vacancy-ordered double perovskite Cs₂SnBr₆ / PBE0@PBE / computed smallest direct gap: 3.233 eV
monoclinic ordered In₀.₈Al₀.₂P₀.₄As₀.₆ (Cm) / HISS / computed smallest direct gap: 1.466 eV / hole mass (harmonic mean over directions): 0.198 m_e
TiSe2 (Fd-3m), (001) surface, 10.0 Å film / HSE06 / computed smallest direct gap: 0.627 eV [observed: TiSe2 (P-3c1): band gap = 0.11 eV (film, 2 layers, 10 K, ARPES)]
orthorhombic TlHgCl₃(010) (Pnma), 4.3 Å slab / HSE06 / computed smallest direct gap: 4.269 eV [observed: bulk TlHgCl3 (Pnma): band gap = 2.74 eV (single crystal, 292 K, optical absorption edge)]
SrLaAsS (R3m) / N12-SX / computed smallest direct gap: 1.645 eV / hole mass (harmonic mean over directions): 0.541 m_e
La2AsBi (R-3m), (11-20) surface, 8.9 Å film / BEEF-vdW / computed smallest direct gap: 0.444 eV
orthorhombic K₂Pd₃Te₄(001) (Fmmm), 20.2 Å slab / HSEsol / computed smallest direct gap: 1.178 eV
tetragonal Hf₂TiO₆(001) (P4₂/mnm), 4.7 Å slab / HISS / computed smallest direct gap: 4.028 eV
tetragonal ordered In₀.₂Ga₀.₄Al₀.₄N(110) (I4mm), 4.3 Å slab / HSE06 / computed smallest direct gap: 2.164 eV
monoclinic AuO(001) (C2/c), 5.1 Å slab / LDA / computed smallest direct gap: 0.255 eV
Pb₃SnSe₄, thin film exposing the (110) face, ~12 Å slab cut parallel to {100} of the cubic parent structure, with Zn occupying the outermost Sn sites / HISS / computed smallest direct gap: 1.202 eV
Ca2NbN3 (C2/c), (001) surface, 10.5 Å film / HSE06 / computed smallest direct gap: 2.620 eV
monoclinic Ga₂Se₅ (C2/m), 2D form, 1-layer slab / HSE06+D3 / computed smallest direct gap: 2.549 eV
trigonal KAsSeO₆ (P312) / r2SCAN / computed smallest direct gap: 3.688 eV
orthorhombic KTlCdSnTe₄(010) (I222), 4.2 Å slab / HISS / computed smallest direct gap: 1.999 eV
monoclinic ordered In₀.₅Al₀.₅P₀.₅Sb₀.₅ (Cc) / HISS+SOC / computed smallest direct gap: 1.908 eV
hexagonal BaNiO₃(112̄0) (P6₃mc), 11.2 Å slab / HSE12 / computed smallest direct gap: 3.117 eV
CdZn3S4 (R3m), (11-20) surface, 7.7 Å film / HSE06 / computed smallest direct gap: 3.317 eV [observed: Cd0.25Zn0.75S (alloy, P63mc): band gap = 3.2 eV (film, optical absorption)]
trigonal CeTi₂O₆(101̄1) (P3̄1m), 13.0 Å slab / HSE06 / computed smallest direct gap: 3.475 eV [observed: bulk CeTi2O6 (C2/m): band gap = 2.7 eV]
trigonal Ga₂Al₂NP₃(112̄0) (P3m1), 7.3 Å slab / HSE12 / computed smallest direct gap: 2.791 eV
orthorhombic YTaIr₂Sb₂ (Pmn2₁) / SCAN+rVV10 / computed smallest direct gap: 1.038 eV
hexagonal ScGaO₃ (P6₃/mmc) / HSE06 / computed smallest direct gap: 3.818 eV
RhTeBr (C2/m) / HISS+SOC / computed smallest direct gap: 1.934 eV / hole mass (harmonic mean over directions): 1.523 m_e
trigonal NiAu₂Sb₆(112̄0) (P3̄1m), 6.8 Å slab / r2SCAN (remark: doubtful: the gap is so narrow that the bands may be crossed or inverted) / computed smallest direct gap: 0.078 eV
Ba4SbBr5 (C2/m), (010) surface, 9.8 Å film / HSE06 / computed smallest direct gap: 1.914 eV
KClF2 (R-3m), (11-20) surface, 13.0 Å film / HSE06 / computed smallest direct gap: 5.231 eV
trigonal MgZn₅Se₄Te₂(101̄0) (P31m), 6.2 Å slab / HISS / computed smallest direct gap: 3.685 eV
Ca2BN2F (Pnma) / HISS / computed smallest direct gap: 4.752 eV
orthorhombic Tl₂Cu₂SnSe₄(110) (Fmm2), 12.0 Å slab / HISS / computed smallest direct gap: 1.635 eV
tetragonal BeAg₂SnS₄(100) (I4̄), 14.1 Å slab / HISS / computed smallest direct gap: 2.937 eV
GeSeTe (P21/m), sheet, 1 layer / r2SCAN+rVV10 / computed smallest direct gap: 0.178 eV
Rb2NaRhF6 (Fm-3m) / HISS / computed smallest direct gap: 5.862 eV